First-principles data

Q: What does DFT-PBEsol give for monoclinic NiCo₂Se₄ (#12)?
A: The DOS within ~0.2 eV of EF is 0.641 states/eV per atom.

Task: estimate the DFT-PBEsol result for Pb₃ZrTi₂O₉ (#6).
Answer: formation energy per atom -2.42 eV/atom

Task: estimate the r2SCAN+D3(BJ) result for Nb₃VSe₁₀ (#6) (+2% biaxial strain in the (001) plane) (remark: doubtful).
Answer: longest Nb bond length in the first coordination shell 2.878 angstrom

Q: What does DFT-r2SCAN give for ScInGaTiO₆ (#146)?
A: The degree of spin polarisation around EF is 93.93 % and the maximum spin magnetic moment on a single atom is 0.721 μ_B.

Task: estimate the DFT-HSE06 result for Ba₄MgZn₃Ge₄ (#44).
Answer: calculated VBM–CBM gap 0.00 eV

Measurements on NaBiW2O8 (alloy, I41/a) find a band gap of 3.6 eV (10 K, optical transmission).
Task: estimate the sX-LDA result for NaBiW₂O₈ (#12).
Answer: calculated direct gap Eg,dir 3.946 eV

Q: What does SG4 give for Ca₂Au₅Al₂ (#123) (+0.5% biaxial strain in the (100) plane)?
A: The volume is 19.8 Å³/atom.

Task: estimate the MACE-MPA-0 (machine-learned potential) result for MgCo₂B₂ (#139).
Answer: lowest optical phonon frequency at Γ (imaginary shown as negative) 203.2 cm-1